{"compound": "NOCl", "space_group": "Pnma", "method": "hybrid DFT (HSE06)", "calculated band gap E_g [eV]": 3.1}
{"compound": "Li2ScPS", "space_group": "P-3m1", "method": "DFT (r2SCAN)", "calculated band gap E_g [eV]": 1.1}
{"compound": "PbSc2S4", "space_group": "Pnma", "method": "DD-r2SCANH with spin-orbit coupling", "calculated band gap E_g [eV]": 2.4}
{"compound": "Be2AlCl3F4", "space_group": "Fmmm", "method": "hybrid DFT (HSE06)", "calculated band gap E_g [eV]": 7.2}
{"compound": "HfPdSb", "space_group": "Pnma", "method": "hybrid DFT (HSE06)", "calculated band gap E_g [eV]": 0.0}
{"compound": "Li2SiS3", "space_group": "Cc", "method": "DFT (r2SCAN)", "calculated band gap E_g [eV]": 3.7}
{"compound": "TlBiSn2S6", "space_group": "Pmn21", "method": "hybrid DFT (HSE06)", "calculated band gap E_g [eV]": 1.8}
{"compound": "ClOF", "space_group": "Cc", "method": "hybrid DFT (HSE06)", "calculated band gap E_g [eV]": 3.3}
{"compound": "LiCuB2Se4", "space_group": "I-4", "method": "r2SCANh", "calculated band gap E_g [eV]": 2.6}
{"compound": "LiTaSiO5", "space_group": "Cc", "method": "hybrid DFT (HSE06)", "calculated band gap E_g [eV]": 5.5}
{"compound": "AgScTe2", "space_group": "I-42d", "method": "hybrid DFT (HSE06)", "calculated band gap E_g [eV]": 2.2}
{"compound": "SnClF3", "space_group": "P4/nmm", "method": "hybrid DFT (HSE06)", "calculated band gap E_g [eV]": 4.0}
{"compound": "TaRhSn", "space_group": "F-43m", "method": "r2SCAN+rVV10", "calculated band gap E_g [eV]": 1.2}
{"compound": "SrO", "space_group": "P63/mmc", "method": "hybrid DFT (HSE06)", "calculated band gap E_g [eV]": 4.5, "observed": "SrO (Fm-3m): band gap 5.7 eV"}
{"compound": "Li3BeTeBr3", "space_group": "P3m1", "method": "hybrid DFT (HSE06)", "calculated band gap E_g [eV]": 4.0}
{"compound": "CuCdBS3", "space_group": "C2", "method": "HSEsol", "calculated band gap E_g [eV]": 2.4}
{"compound": "BaPtIn4", "space_group": "Cmcm", "method": "DFT (r2SCAN)", "calculated band gap E_g [eV]": 0.0}
{"compound": "RbLiLa2S4", "space_group": "R-3m", "method": "hybrid DFT (HSE06)", "calculated band gap E_g [eV]": 3.2}
{"compound": "Li6BiH2I", "space_group": "P63/mmc", "method": "r2SCAN+rVV10", "calculated band gap E_g [eV]": 1.9}
{"compound": "K3AgTe2", "space_group": "R-3c", "method": "hybrid DFT (HSE06)", "calculated band gap E_g [eV]": 2.8}
{"compound": "ThP (thorium monophosphide)", "space_group": "Fm-3m", "method": "DFT (r2SCAN)", "calculated band gap E_g [eV]": 0.0, "observed": "band gap 0 eV (rocksalt, metallic, no gap)"}
{"compound": "CsAu3Te2", "space_group": "P-3m1", "method": "DFT (r2SCAN)", "calculated band gap E_g [eV]": 2.4}
{"compound": "K3Mo2O7Br", "space_group": "P6_3/mmc", "method": "r2SCAN+rVV10", "calculated band gap E_g [eV]": 3.5}
{"compound": "Bi4Te3Se3", "space_group": "R3m", "method": "hybrid DFT (HSE06)", "calculated band gap E_g [eV]": 0.7}
{"compound": "Cu2MnO4", "space_group": "P2_1", "method": "DFT (r2SCAN)", "calculated band gap E_g [eV]": 0.8}
{"compound": "LiLuTe2", "space_group": "P-3m1", "method": "hybrid DFT (HSE06)", "calculated band gap E_g [eV]": 1.6}
{"compound": "Na2TlGaS4", "space_group": "I-4", "method": "DFT (r2SCAN)", "calculated band gap E_g [eV]": 2.1}
{"compound": "TlCuMgSe2", "space_group": "Cccm", "method": "DFT (PBEsol)", "calculated band gap E_g [eV]": 0.9}
{"compound": "Tl2CrCl4", "space_group": "I4/mmm", "method": "hybrid DFT (HSE06)", "calculated band gap E_g [eV]": 0.6}
{"compound": "Li6Mg7Ge2As4", "space_group": "P3m1", "method": "hybrid DFT (HSE06)", "calculated band gap E_g [eV]": 0.7}
{"compound": "MgZnS2", "space_group": "R-3m", "method": "HSEsol", "calculated band gap E_g [eV]": 2.2}
{"compound": "Be2NI", "space_group": "P-42_1m", "method": "hybrid DFT (HSE06)", "calculated band gap E_g [eV]": 2.0}